Computed values

Crystal & Symmetry & Functional & Remark & Highest Γ-point phonon frequency [cm^-1] & measured \\
\hline
B2 thallium chloride & - & BLYP & negative for an imaginary frequency, so the structure is unstable in this method; without LO-TO splitting & -38 & zone-centre TO phonon 63.7 cm⁻¹ (CsCl type) \\
BN & F-43m & B3LYP & without LO-TO splitting & 1052 & highest zone-centre phonon 1056 cm⁻¹ (zinc blende (cubic), Raman scattering) \\
rock salt silver fluoride & - & LAK & without LO-TO splitting & 184 & zone-centre TO phonon 5.1 THz (NaCl structure) \\
stibnite antimony trisulfide & Pnma, No. 62 & BEEF-vdW & without LO-TO splitting & 331 & - \\